Simulation summary

Compound & Symmetry & Functional & Result & experiment \\
\hline
Ca2MgSi2O7 (dicalcium magnesium disilicate) & P-421m & B3LYP & lattice constant a 7.878 Å; lattice constant c 5.043 Å & a = 7.843, c = 5.01 Å (melilite, 298 K, X-ray diffraction) \\
TiBr4 (titanium tetrabromide) & Pa-3 & DFT (r2SCAN) & lattice constant a 11.484 Å & a = 11.3 Å (cubic, X-ray diffraction) \\
Ag2MoO4 (silver molybdate) & Fd-3m & rVV10 & lattice constant a 9.392 Å & a = 9.26 Å (spinel) \\
Fe2As & P4/nmm & revPBE & lattice constant a 3.760 Å; lattice constant c 5.753 Å & a = 3.63, c = 5.97 Å (Cu2Sb type) \\
RbC8 & Fddd & AM05 & lattice constant a 4.962 Å; lattice constant b 8.595 Å; lattice constant c 22.424 Å & a = 4.95, c = 22.78 Å (on the paper's own axes) \\
rocksalt lanthanum monotelluride & Fm-3m & revTPSS & lattice constant a 6.444 Å & a = 6.43 Å (NaCl structure, X-ray powder diffraction) \\
VOCl (vanadium(III) oxychloride) & Pmmn & r2SCANh & lattice constant a 3.307 Å; lattice constant b 3.749 Å; lattice constant c 8.222 Å & a = 3.77, b = 3.297, c = 7.907 Å (orthorhombic Pmmn, paramagnetic, 150 K, neutron powder diffraction, on the paper's own axes) \\
ErPt2 & Fd-3m & revTPSS & lattice constant a 7.561 Å & a = 7.575 Å (diffraction) \\
MoPt & Pmma & revPBE+D3 & lattice constant a 4.438 Å; lattice constant b 2.708 Å; lattice constant c 4.890 Å & a = 4.475, b = 2.729, c = 4.914 Å (on the paper's own axes) \\
gamma-tungsten oxide (W18O49) & - & revPBE+D3 & lattice constant a 14.131 Å; lattice constant b 3.805 Å; lattice constant c 17.809 Å; cell angle β 110.61 degrees & a = 18.329, b = 3.784, c = 14.037 Å (polycrystal, powder X-ray diffraction, on the paper's own axes) \\
SbSeI (antimony selenoiodide) & Pnma & SCAN & lattice constant a 8.915 Å; lattice constant b 4.150 Å; lattice constant c 10.813 Å & a = 8.708, b = 4.131, c = 10.422 Å (on the paper's own axes) \\
gray arsenic & R-3m & MS2 & lattice constant a 3.759 Å; lattice constant c 10.276 Å & a = 3.76, c = 10.55 Å (α (A7), hexagonal axes) \\
LaCoGe3 & I4mm & r2SCAN0 & lattice constant a 4.343 Å; lattice constant c 9.758 Å & a = 4.351, c = 9.872 Å (tetragonal BaNiSn3 type, 300 K, powder X-ray diffraction) \\
InBr (indium(I) bromide) & Cmcm & rev-vdW-DF2 & lattice constant a 4.508 Å; lattice constant b 12.339 Å; lattice constant c 4.624 Å & a = 4.46, b = 12.39, c = 4.73 Å (diffraction, on the paper's own axes) \\
Zn2MoO4(SeO3) & P21 & revTPSS & lattice constant a 5.210 Å; lattice constant b 8.506 Å; lattice constant c 7.086 Å; cell angle β 98.31 degrees & - \\
Li2SiO3 (lithium metasilicate) & Cmc21 & RPBE & lattice constant a 9.568 Å; lattice constant b 5.517 Å; lattice constant c 4.795 Å & a = 9.36, b = 5.395, c = 4.675 Å (diffraction, on the paper's own axes) \\